[r2SCAN] orthorhombic Ti3O (Cmmm): calculated band gap = 0.00 eV
[G0W0 with spin-orbit coupling] tetragonal Sr3WN4 (P-421c): calculated band gap = 3.47 eV
[r²SCAN+rVV10] tetragonal CuInTiS4 (P4122): calculated band gap = 0.33 eV
[HSE06] Mg2AuO2Cl (R-3m): calculated band gap = 3.27 eV
[r2SCAN] orthorhombic Mo3N (Amm2): calculated band gap = 0.00 eV
[HSE06] Cu2CdSnSe3S (Cm): calculated band gap = 0.74 eV
[PBEsol] CsRb3InHf2ZrSbO12 (P1): calculated band gap = 2.42 eV
[r²SCAN+rVV10] trigonal Sc6S7 (P-3): calculated band gap = 0.00 eV
[HSE06] monoclinic Cs3NdO3 (C2/m) (remark: 4f levels left out): calculated band gap = 3.32 eV
[HSE06] tetragonal RaMgGe (P4/nmm): calculated band gap = 0.00 eV
[r²SCANh] Ba24RhN7F24 (Cm): calculated band gap = 2.04 eV
[HSE06] orthorhombic MgRe2N4 (Pnnm): calculated band gap = 0.87 eV
[HSEsol] InGaN2 (P-4m2): calculated band gap = 1.24 eV; vs expt.: In0.5Ga0.5N (alloy, wurtzite, P63mc): band gap = 1.75 eV (film, 295 K, optical absorption)
[HSE06] rhombohedral Ca2PbZrO6 (R-3): calculated band gap = 3.53 eV
[r²SCAN+rVV10] CaPt4O5 (I4/m): calculated band gap = 0.00 eV
[HSE06] monoclinic Mg6Ti9N16 (P2/m): calculated band gap = 0.99 eV
[HSE06] orthorhombic yttrium metaborate (Pbcn): calculated band gap = 7.22 eV
[HSE06] ZnAl3GeN5 (P21): calculated band gap = 4.56 eV
[HSE06] trigonal ScGaS3 (P31c): calculated band gap = 2.26 eV
[HSE06+D3] trigonal In2N2HCl (P-3m1): calculated band gap = 1.52 eV
[HSEsol] triclinic Mg8InTe6Se3 (P1): calculated band gap = 0.92 eV
[r²SCAN+rVV10] trigonal Sr2TeBr2 (P-3m1): calculated band gap = 3.30 eV
[r2SCAN] TaPtAl (Imma): calculated band gap = 0.00 eV
[HSE06] Ga9Sb7Se9 (R3): calculated band gap = 1.26 eV